Computed values

With r2SCAN+D3(BJ), we obtain for Te-site I in tetragonal HfSiTe [#129] (1 in every 8 substituted) a lattice constant a of 3.638 Å, a lattice constant c of 10.04 Å, a mean distance from the doped site to its 4 nearest neighbours of 2.990 Å and a change in volume per atom of 1.390 %.

Calculations on cubic AlIn$_{3}$As$_{4}$ [#215] with DFT-PBE yield a lattice constant a of 6.065 Å.

Calculations on orthorhombic TiCoSi [#62] with DFT-PBEsol yield a lattice constant a of 6.059 Å, a lattice constant b of 3.680 Å, a lattice constant c of 6.828 Å, a density of 5.884 g/cm³, a mean distance to the nearest neighbour of 2.373 Å and a shortest distance between two atoms of 2.265 Å. Experiment gives it a = 6.1 Å (powder, Guinier X-ray diffraction, on the paper's own axes).

Calculations on Ti-site vanadium in cubic Ba$_{2}$TiRuO$_{6}$ [#225] (1 in every 4 substituted) with DFT-PBEsol yield a lattice constant a of 7.919 Å, a mean distance from the doped site to its 6 nearest neighbours of 1.939 Å and a change in volume per atom of -0.690 %.

Calculations on monoclinic Zn$_{2}$SeTe [#3] with DFT-PBEsol yield a lattice constant a of 7.110 Å, a lattice constant b of 4.107 Å, a lattice constant c of 9.275 Å, a density of 6.205 g/cm³, a mean distance to the nearest neighbour of 2.519 Å and a β of the conventional cell of 90.19 °.

With DFT-PBEsol, we obtain for tetragonal MgScGaC$_{2}$ [#115] a lattice constant a of 3.774 Å, a lattice constant c of 5.042 Å, a density of 3.768 g/cm³, a mean distance to the nearest neighbour of 2.246 Å and a mean distance from Ga to its 6 nearest neighbours of 2.381 Å.

Calculations on Mn2STe [R3m] with DFT-PBE yield a lattice constant a of 4.170 Å, a lattice constant c of 21.08 Å, a density of 4.229 g/cm³, a mean distance to the nearest neighbour of 2.496 Å and a shortest distance between two atoms of 2.400 Å.

Calculations on In-site Ga in alpha-CuInSe$_{2}$ (1 in every 8 substituted) with DFT-PBEsol yield a lattice constant a of 5.748 Å, a lattice constant c of 11.54 Å, a mean distance from the doped site to its 4 nearest neighbours of 2.464 Å and a change in volume per atom of -1.336 %.

With DFT-PBE, we obtain for MgCd2S2Se [P3m1] a lattice constant a of 4.211 Å, a lattice constant c of 10.28 Å, a density of 4.128 g/cm³, a mean distance to the nearest neighbour of 2.534 Å and a shortest distance between two atoms of 2.459 Å.

Calculations on Nb-site Ti (site 1 of 2) in rhombohedral NaLiNb$_{2}$O$_{6}$ [#146] (12.5% Ti substitution) with DFT-PBE yield a lattice constant a of 5.391 Å, a lattice constant c of 13.96 Å, a mean distance from the doped site to its 3 nearest neighbours of 1.866 Å and a change in volume per atom of -0.398 %.

With DFT-PBEsol, we obtain for MgSiP2 [Pna21] a lattice constant a of 6.548 Å, a lattice constant b of 8.052 Å, a lattice constant c of 6.324 Å, a density of 2.278 g/cm³, a mean distance to the nearest neighbour of 2.311 Å and a shortest distance between two atoms of 2.234 Å. Experiment gives MgSiP2 (chalcopyrite, I-42d) a density of 2.3 g/cm³ (298 K, X-ray).

With DFT (r2SCAN), we obtain for C-site N (next to 4 Hf and 2 V) in orthorhombic VHf$_{2}$NbC$_{4}$ [#47] (12.5% N substitution) a lattice constant a of 3.162 Å, a lattice constant b of 4.513 Å, a lattice constant c of 6.315 Å, a mean distance from the doped site to its 6 nearest neighbours of 2.278 Å and a change in volume per atom of -0.479 %.